Simulation summary

Q: What does PET-MAD-S 1.6 (machine-learned potential) give for CaF2-type cobalt disilicide (-1.6% (110) biaxial strain) (remark: without LO-TO splitting)?
A: The top zone-centre optical mode is 341 1/cm.

Task: estimate the MACE-MPA-0 (machine-learned potential) result for ordered Sn0.5Ge1.5SiN4 in Pm (remark: without LO-TO splitting).
Answer: top zone-centre optical mode 868 1/cm

Task: estimate the PET-OMAD-S (machine-learned potential) result for Al3As2Sb in Cm (remark: without LO-TO splitting).
Answer: top zone-centre optical mode 360 1/cm

Q: What does PET-MAD-S 1.6 (machine-learned potential) give for CIn2S in R3m (remark: without LO-TO splitting)?
A: The top zone-centre optical mode is 546 1/cm.

Task: estimate the PBE result for ordered Ge0.25Si0.75 in R3m (at 0.5 GPa) (remark: without LO-TO splitting).
Answer: top zone-centre optical mode 485 1/cm
Measurements on Ge0.25Si0.75 (diamond-type random alloy, Fd-3m) find a highest zone-centre phonon of 502 cm⁻¹ (film, 300 K, Raman scattering).

Q: What does PBE give for Ga3NAs2 in P3m1 (remark: without LO-TO splitting)?
A: The top zone-centre optical mode is 547 1/cm.

Task: estimate the MACE-MPA-0 (machine-learned potential) result for RuCo3PdSi10 in Imm2 (remark: without LO-TO splitting).
Answer: top zone-centre optical mode 374 1/cm

Task: estimate the PET-OMat-S (machine-learned potential) result for calcite-type AlBO3 in R-3c (remark: without LO-TO splitting).
Answer: top zone-centre optical mode 1218 1/cm

Task: estimate the PBEsol result for a 2D sheet of CdPSe3 (remark: without LO-TO splitting).
Answer: top zone-centre optical mode 458 1/cm

Q: What does PBEsol give for ordered W0.5Mo0.5O3 in Amm2 (+2% (001) biaxial strain) (remark: without LO-TO splitting)?
A: The top zone-centre optical mode is 907 1/cm.

Task: estimate the Stillinger-Weber (force field) result for ordered HgSe0.8Te0.2 in I-4m2 (+1% axial strain in the [001] direction) (remark: without LO-TO splitting).
Answer: top zone-centre optical mode 213 1/cm

Task: estimate the SevenNet-0 (machine-learned potential) result for O6RuSr2Ti in I4/m (remark: without LO-TO splitting).
Answer: top zone-centre optical mode 727 1/cm

Task: estimate the PET-OMat-S (machine-learned potential) result for CSi2Sn in Pmm2 (remark: without LO-TO splitting).
Answer: top zone-centre optical mode 718 1/cm

Q: What does PBE give for ordered Cd0.5Zn0.5Se0.5Te0.5 in P3m1 ([1-100] axis strained by -4.5%, remaining dimensions unchanged) (remark: without LO-TO splitting)?
A: The top zone-centre optical mode is 206 1/cm.

Task: estimate the PBE result for ordered Sn0.125Ge0.125Si0.75 in P-42m (+0.75% axial strain in the [110] direction) (remark: without LO-TO splitting).
Answer: top zone-centre optical mode 457 1/cm

Task: estimate the PET-OMat-S (machine-learned potential) result for Zn6GaBi in R-3m (remark: without LO-TO splitting).
Answer: top zone-centre optical mode 162 1/cm

Task: estimate the MACE-MPA-0 (machine-learned potential) result for iron palladium (FePd) in P63/mmc (remark: without LO-TO splitting).
Answer: top zone-centre optical mode 226 1/cm

Task: estimate the PET-MAD-S 1.6 (machine-learned potential) result for Ca4NbPS8 in C2/m (remark: without LO-TO splitting).
Answer: top zone-centre optical mode 379 1/cm

Q: What does MACE-MPA-0 (machine-learned potential) give for K3O4RbSe in R3m (remark: without LO-TO splitting)?
A: The top zone-centre optical mode is 716 1/cm.

Q: What does rigid-ion Morse (force field) give for 2H-ScCuO2 in P63/mmc (-1.2% biaxial strain in the (10-10) plane) (remark: without LO-TO splitting)?
A: The top zone-centre optical mode is 920 1/cm.

Task: estimate the MACE-MPA-0 (machine-learned potential) result for MgHgZn2O4 in Ima2 (remark: without LO-TO splitting).
Answer: top zone-centre optical mode 548 1/cm

Task: estimate the PBE result for CuOScSe in Pmm2 (remark: without LO-TO splitting).
Answer: top zone-centre optical mode 414 1/cm

Q: What does PET-OMat-S (machine-learned potential) give for NaHgCl2 in P4/mmm (remark: without LO-TO splitting)?
A: The top zone-centre optical mode is 149 1/cm.

Q: What does PET-OMat-S (machine-learned potential) give for TaW in Cmmm (-1.2% (001) biaxial strain) (remark: without LO-TO splitting)?
A: The top zone-centre optical mode is 189 1/cm.